Within DFT (r2SCAN), BiBa₂LiSe (P6₃/mmc) is found to have a high-frequency dielectric constant ε∞ (r2SCAN) of 7.09.
Within r2SCAN+rVV10, Zn₁₁Na₂S₁₂ (P3̄m1) is found to have an equilibrium crystal shape (ECS) elongation of 1, a particle flatness (Wulff model) of 1.52, a percentage of total facet area from the dominant form in the equilibrium morphology of 43 %, a ⟨γ⟩_Wulff of 0.53 J/m^2, a formation energy of a 5 nm nanoparticle of -0.890 eV atom⁻¹ and a sphericity of the equilibrium crystal shape of 0.86.
SnPbS₂ (Pm) was studied in vdW-DF3-opt2, where its ΔEf equals -0.56 eV atom⁻¹.
Within DFT-PBEsol, the (022̄1) surface of TaCuO₃ (R3̄c) is found to have a γ_surf of 0.78 J/m^2.
Sc₄SbSe₂ (Cmcm) was studied in DFT (r2SCAN), where its equilibrium crystal shape (ECS) elongation equals 1.24, its particle flatness (Wulff model) equals 1.01, its percentage of total facet area from the dominant form in the equilibrium morphology equals 60 %, its ⟨γ⟩_Wulff equals 0.74 J/m^2 and its formation energy of a 5 nm nanoparticle equals -1.229 eV atom⁻¹.
The (0001) surface of takedaite (calcium orthoborate) was studied in DFT (r2SCAN), where its ionization potential (IP) equals 5.46 eV.
PtMg (P6₃/mmc) was studied in DFT (r2SCAN), where its ΔEf equals -0.65 eV atom⁻¹. In the lab, PtMg (P213) shows a formation enthalpy of -157 kJ/mol, or -0.816 eV per atom (give or take 0.022, at 298 K, by solution calorimetry).
Within HSE06, as a correction to r2SCAN+rVV10, the (100) surface of NaLi10Ca4NbSi4S20 (I222) (remark: from the mean of two faces 0.3 eV apart) is found to have an ionisation energy (IE) of the most stable crystal face calculated with HSE06 of 6.97 eV and an electron affinity (EA) from the HSE06 hybrid functional of 4.49 eV.